Computed values

1. antiperovskite AlNd3C: r²SCAN bulk elastic modulus 67 GPa
2. Pt3MoSi4 in Pnma, dilute solid solution of magnesium: r²SCAN E_sol(Mg) -0.83 eV, heat of solution of magnesium at its solubility limit 0.35 eV, change in supercell volume due to one Mg atom 2.2 Å^3
3. GdLi3As2 in P-3m1: r²SCAN volumetric mass density 5.11 g/cc, ΔE vs. competing phases -9 meV atom⁻¹, cohesive energy 3.56 eV per atom
4. DySbTe3 in R3m: rev-vdW-DF2 average volume per atom 33.1 A^3/atom
5. InNaGeSe4 in I-4: DD-RSH-CAM with spin-orbit coupling calculated DD-RSH-CAM minimum direct gap minus fundamental gap 0.01 eV
6. barium digermanate (BaGe2O5) in Cmce, interstitial H atom (H_i): the study of a defect (r2SCAN, against HSE06's band edges) ΔHf of the defect at EF = E_VBM + Eg/2 in its most favorable growth limit -0.46 eV
7. IrO2 in Pa-3, (100) surface, slab: large: RPBE DFT-RPBE adsorption energy E_ads of O 1.71 eV
8. K3I2Br in P-3m1: HSE calculated minimum vertical gap between the valence and conduction bands 4.86 eV
9. Mg2Li in P-3m1: r²SCAN net magnetization 0.00 Bohr magnetons per atom
10. Sr6In2O in Fm-3m: r²SCAN shear modulus 11 GPa, Young's modulus 29 GPa
11. Y3PTe3 in P2_1/m, (0 0 1) slab: r²SCAN r2SCAN-calculated energy of nondissociative adsorption of H2O -0.91 eV
12. ordered Mg0.75Cd0.25S in R-3m: a hybrid's calculation of manganese's light (HSE06 ΔSCF on r2SCAN+U's structure, scaled to measurement) emission energy Eem of Mn²⁺ 1.877 eV
13. V7IrSr16O32 in P4/mmm: r2SCAN+U bulk elastic modulus 141 GPa
14. cubic potassium hexafluorosilicate: G0W0@r2SCAN calculated G0W0 band gap 13.15 eV [measured: optical gap 9.6 eV (powder, 7.3 K, exciton peak in synchrotron VUV luminescence excitation spectrum)]
15. In2Cu2TeS3 in C2, interstitial N atom (N_i): the study of a defect (r2SCAN, against HSE06's band edges) ΔHf of the defect at EF = E_VBM + Eg/2 in its most favorable growth limit 3.38 eV, formation energy of the interstitial with the Fermi level at midgap, referenced to the pure element 2.35 eV
16. SnHg2SiP4 in I-4: r²SCAN calculated electronic band gap 0.78 eV
17. ReNb2Ta in Immm: r²SCAN average volume per atom 17.0 A^3/atom
18. SnY2I2 in R-3m, (0001) slab: r2SCAN+rVV10 valence band maximum below the vacuum level 4.26 eV
19. 14H-SiC in P3m1: r²SCAN shear modulus 203 GPa, Young's modulus 469 GPa [measured: SiC (phase not stated): Young's modulus 410 GPa (dense ceramic); SiC (α, P63mc): shear modulus 178 GPa (ceramic, 298 K, sintered)]
20. molybdenum sulfide selenide (MoSeS) in P-3m1: r2SCAN+D4 volumetric mass density 5.83 g/cc, ΔE vs. competing phases 16 meV atom⁻¹
21. melilite-type CoCa2Si2O7: r²SCAN average volume per atom 12.7 A^3/atom [measured: volume 12.87 Å³/atom (diffraction)]
22. RaBeAsO4F in Cc: HSE calculated electronic band gap 6.45 eV
23. ZnAg2SiS4 in Pc: r2SCAN, averaged at 300 K, over all directions average hole effective mass 1.17 m₀
24. Na2HgO2 in I4/mmm: r2SCAN+rVV10 bulk elastic modulus 54 GPa